First-principles data

1. TiMo3Se6Te2 (space group #44), at p = 8 GPa: r²SCAN+D3(BJ) V/N 19.5 Å^3/atom
2. MgZn2O3 (space group #164), +1.6% (0001) biaxial strain: DFT (r2SCAN) V/N 9.8 Å^3/atom
3. BaTiPb2O6 (space group #99): optPBE-vdW V/N 15.3 Å^3/atom
4. Sr4Zn (space group #139), +2.4% (100) biaxial strain: DFT (LDA) V/N 37.9 Å^3/atom
5. C7H5NO5 (space group P-1), +1.6% biaxial strain in the (100) plane: PET-OMat-S+D3(BJ) (machine-learned potential) V/N 9.9 Å^3/atom; vs measured: unstrained C7H5NO5 (P-1): volume 9.91 Å³/atom (120 K, diffraction)
6. In8P3Sb5 (space group Cm), Cm order with 42% unlike pairs: DFT-PBEsol V/N 30.9 Å^3/atom
7. SiO2 (space group #40), at p = 16 GPa: DFT (r2SCAN) V/N 11.0 Å^3/atom; vs measured: SiO2 (P3221) at ambient pressure: volume 12.56 Å³/atom (diffraction)
8. Fe5CoNi (space group #160), +4.5% (10-10) biaxial strain: DFT-PBEsol (remark: doubtful: the cells may be in different spin or electronic states, so their differences needn't come from the stated change) V/N 10.7 Å^3/atom